AlB2-type ZrB2 (space group P6/mmm) by PET-OMat-S (machine-learned potential) => cell volume per atom 10.3 Å³ per atom; vs experiment: volume = 10.18 Å³/atom (diffraction)
GaInO₃ (space group C2/m), pressurized to 4 GPa by PBEsol => cell volume per atom 11.3 Å³ per atom; vs experiment: GaInO3 (P63/mmc) at ambient pressure: volume = 11.42 Å³/atom (diffraction)